Computed values

With MACE-MPA-0 (machine-learned potential), we obtain for infinite-layer SrCuO2 a Voigt–Reuss–Hill shear modulus of 62.46 GPa, a Young's modulus E in the Hill approximation of 157.4 GPa, an elastic stiffness constant C11 of 235.8 GPa, an elastic stiffness constant C12 of 108.2 GPa, an elastic stiffness constant C13 of 41.24 GPa and an elastic stiffness constant C33 of 167.0 GPa. With MEAM (force field), we obtain for B20 PtAl a Voigt–Reuss–Hill shear modulus of 73.97 GPa, a Young's modulus E in the Hill approximation of 199.6 GPa, an elastic stiffness constant C11 of 360.9 GPa, an elastic stiffness constant C12 of 149.5 GPa, an elastic stiffness constant C44 of 58.05 GPa and a Poisson's ratio (Voigt–Reuss–Hill average) of 0.349. With DFT-PBE, we obtain for ordered Mg0.5Hg0.5Se0.5Te0.5 (P3m1, no. 156) a Voigt–Reuss–Hill shear modulus of 13.38 GPa, a Young's modulus E in the Hill approximation of 35.88 GPa, an elastic stiffness constant C11 of 59.50 GPa, an elastic stiffness constant C12 of 32.24 GPa and an elastic stiffness constant C13 of 23.60 GPa. Calculations on zincblende MgO with PBEsol+D3 yield a Voigt–Reuss–Hill shear modulus of 39.22 GPa, a Young's modulus E in the Hill approximation of 105.9 GPa, an elastic stiffness constant C44 of 75.50 GPa, an aggregate shear-wave velocity V_S of 3.753 km/s and a θ_D from the mean sound velocity of 548.5 K. Measurements on MgO (Fm-3m) find a shear modulus of 130 GPa, a Young's modulus of 332 GPa (Kodak Irtran 5), a transverse speed of sound of 5.963 km/s (polycrystal, 308 K, ultrasonic interferometry) and a Debye temperature of 946 K (limit as T approaches 0 K). Calculations on ordered Ta0.4Nb0.6C (R-3m, no. 166) with PET-OMAD-S (machine-learned potential) yield a Voigt–Reuss–Hill shear modulus of 142.0 GPa, a Young's modulus E in the Hill approximation of 365.3 GPa, an elastic stiffness constant C11 of 466.8 GPa, an elastic stiffness constant C12 of 174.8 GPa, an elastic stiffness constant C13 of 215.0 GPa and an elastic stiffness constant C33 of 419.8 GPa. Calculations on ordered Sn0.5Ge0.5 (P63mc, no. 186) with WC yield a Voigt–Reuss–Hill shear modulus of 29.32 GPa, a Young's modulus E in the Hill approximation of 74.18 GPa, a ΔE (vs. P3m1 phase) of -35.13 meV atom⁻¹, a Poisson's ratio (Voigt–Reuss–Hill average) of 0.265, a Vickers hardness predicted by an empirical model of 4.427 GPa and a speed of sound (longitudinal, polycrystalline) of 4.104 km/s. Calculations on LiBr (F-43m) with RPBE yield a Voigt–Reuss–Hill shear modulus of 7.27 GPa, a Young's modulus E in the Hill approximation of 19.19 GPa, an energy relative to the rock-salt phase of -65.69 meV atom⁻¹, a Poisson's ratio (Voigt–Reuss–Hill average) of 0.320 and a speed of sound (longitudinal, polycrystalline) of 3.233 km/s. In experiments on LiBr (Fm-3m), the longitudinal speed of sound is 3.62 km/s (at 298 K). In experiments on LiBr (NaCl structure, Fm-3m), the Young's modulus is 37.67 GPa (polycrystal, 298 K, Voigt-Reuss-Hill average of single-crystal constants, from single-crystal elastic constants). In experiments on LiBr (rock salt, Fm-3m), the shear modulus is 14.7 GPa (300 K, Hill average of single-crystal elastic constants, ultrasonic pulse) and the Poisson's ratio is 0.259 (300 K, Hill average of single-crystal elastic constants, ultrasonic pulse). Calculations on ordered Hf0.25Zr0.75C (Pm-3m, no. 221) with PET-OMat-S (machine-learned potential) yield a Voigt–Reuss–Hill shear modulus of 158.8 GPa, a Young's modulus E in the Hill approximation of 385.5 GPa, an elastic stiffness constant C11 of 461.5 GPa, an elastic stiffness constant C12 of 105.6 GPa, an elastic stiffness constant C44 of 147.2 GPa and a Poisson's ratio (Voigt–Reuss–Hill average) of 0.213.